Computed values

rev-vdW-DF2 gives monoclinic Pt2S2SeTe (space group C2/m) (-0.5% strain applied along the [010] axis) a cell volume per atom of 21.3 Å^3/atom. MACE-MPA-0+D3(BJ) (machine-learned potential) gives rhombohedral AlGaO3 (space group R3c) (+1% strain applied along the [0001] axis) a strain energy of 0.895 meV per atom and a uniaxial stress (tension positive) of 3.141 GPa. DFT (PBEsol) gives rhombohedral Sc2In2AlN5 (space group R3m) a calculated Eg^dir of 2.191 eV. DFT (PBEsol) gives Co2Ni5 (space group Immm) (+1% uniaxial strain along [100]) a magnetization M of 0.91 μB per atom. PET-OMat-S+D3(BJ) (machine-learned potential) predicts that spinel cobalt rhodium oxide (at a pressure of 2 GPa) has a cell volume per atom of 11.0 Å^3/atom. DFT (PBEsol) gives monoclinic BNT (NaBiTi2O6) (space group C2/m) (remark: without LO-TO splitting) an ω_max(Γ) of 846 cm⁻¹. r²SCAN+rVV10 predicts that cubic La2FeAlO6 (space group Fm-3m) (at a pressure of 7.5 GPa) has a magnetization M of 0.50 μB per atom. DFT (PBE) gives CdIn2Se4 (space group I-42m) a formation energy from the elements of -0.59 eV per atom. PET-MAD-S 1.6 (machine-learned potential) gives cubic perovskite barium metatitanate (biaxially strained by -1.6% in the (001) plane) a strain energy of 7.166 meV per atom and a ⟨σ∥⟩ (tension positive) of -5.795 GPa. r2SCAN meta-GGA predicts that hexagonal Ru9Pt (space group P-6m2) (biaxially strained by -1% in the (10-10) plane) has a c-axis lattice parameter of 21.28 Å, a calculated density of 13.58 g/cm^3, a mean distance to the closest neighbouring atom of 2.609 Å, a shortest center-to-vertex distance in the Ru coordination polyhedron of 2.577 Å, a maximum first-shell Ru–neighbour separation r_max of 2.750 Å and an εzz (z normal to the (10-10) plane) of 0.709 %. PBE+D3(BJ) predicts that rhombohedral PbZnSeTe (space group R3m) has a CBM effective mass of 0.34 m0. DFT-LDA predicts that a two-dimensional (2D) nanosheet of PdNb2S4Se2 has a vacuum work function of 5.89 eV. r2SCAN meta-GGA predicts that orthorhombic RbGeVO4 (space group Pna21) has a largest single-site spin moment (m_max) of 1.820 μ_B. r²SCAN+rVV10 predicts that trigonal Cd2FeClBr5 (space group P3m1) has a calculated band gap of 0.00 eV. DFT (PBE) predicts that monoclinic Zr2PtNiSi2 (space group P21/m) (remark: doubtful: it includes the strain energy of another functional's geometry) has a formation energy from the elements of -1.04 eV per atom. SCAN gives rock-salt YSe (space group Fm-3m) (at 0.5 GPa) a cell volume per atom of 23.6 Å^3/atom. Measurements on YSe (Fm-3m) at ambient pressure find a volume of 23.76 Å³/atom (diffraction). PBE+SOC gives a two-dimensional (2D) nanosheet of GeBi2S2Te2 (under an in-plane biaxial strain of +1.5%) (remark: doubtful) a vacuum work function of 5.44 eV. r2SCAN meta-GGA gives monoclinic Sn3SeTe2 (space group C2/m) a formation energy from the elements of -0.30 eV per atom. DFT (PBE) predicts that trigonal Ga2AlP3 (space group P3m1) (remark: doubtful: it includes the strain energy of another functional's geometry) has a formation energy from the elements of -0.49 eV per atom. ADP (force field) gives fcc nickel (at a pressure of 6 GPa) a cell volume per atom of 10.6 Å^3/atom. Experimentally, Ni (Fm-3m) at ambient pressure has a volume of 10.94 Å³/atom (diffraction). DFT (PBE) gives hexagonal Sr3BAsO3 (space group P63/mmc) (remark: doubtful) a directionally averaged hole effective mass (harmonic mean) of 1.137 m0. DFT (PBEsol) predicts that hexagonal Ba2Mn2As2O (space group P63/mmc) (remark: not the ground state) has a bulk elastic modulus of 55 GPa. DFT-LDA predicts that BaSnS2 (space group P21/c) (+3% biaxial strain in the (010) plane, other dimensions held) has a mean distance to the closest neighbouring atom of 2.680 Å, a shortest center-to-vertex distance in the S coordination polyhedron of 2.530 Å and a maximum first-shell S–neighbour separation r_max of 2.617 Å. DFT (PBE) predicts that monoclinic Ni3Ga2Sb2 (space group C2/m) (-1.5% strain applied along the [100] axis) has a cell volume per atom of 17.1 Å^3/atom. DFT (PBE) predicts that tetragonal WGeSi (space group I4mm) (biaxially strained by +1.5% in the (001) plane, cell otherwise fixed) has a D(E) averaged from about 0.2 eV below to about 0.2 eV above EF of 0.175 states/eV per atom, an avg. Fermi velocity vF of 4.549 10⁵ m/s, a strain energy of 9.340 meV per atom and a ⟨σ∥⟩ (tension positive) of 6.636 GPa. HSE06 hybrid DFT gives orthorhombic Sc3AlN4 (space group Cmmm) (+1% strain applied along the [001] axis) a calculated Eg^dir of 1.231 eV. r2SCAN meta-GGA predicts that cubic double perovskite Sr2MnMoO6 (space group Fm-3m) has a calculated density of 5.629 g/cm^3, a mean distance to the closest neighbouring atom of 2.114 Å, a cell parameter a of 7.927 Å and a mean distance d_avg of the 6 nearest atoms from the Mn site of 2.034 Å. Measurements on it find a density of 5.516 g/cm³ ((NH4)3FeF6 type, X-ray density) and a = 7.98 Å ((NH4)3FeF6 type). PBE+D3(BJ) gives orthorhombic SrHgPBr (space group Pmm2) (-2% strain applied along the [010] axis) (remark: doubtful) a static dielectric constant κ of 13.0. DFT (PBEsol) predicts that monoclinic silver orthovanadate (Ag3VO4) (space group C2/c) (biaxially strained by +3% in the (001) plane, cell otherwise fixed) has a CBM effective mass of 1.69 m0. DFT (PBE) gives orthorhombic RbP3C5 (space group Amm2) a cell volume per atom of 19.8 Å^3/atom. DFT (PBEsol) gives InGaO3 (space group R3c) (+3% biaxial strain in the (0001) plane, other dimensions held) a mean distance to the closest neighbouring atom of 2.015 Å, a shortest center-to-vertex distance in the O coordination polyhedron of 1.978 Å and a maximum first-shell O–neighbour separation r_max of 2.272 Å. DFT-LDA gives cubic NiCo2Te4 (space group Fd-3m) a formation energy from the elements of -0.14 eV per atom.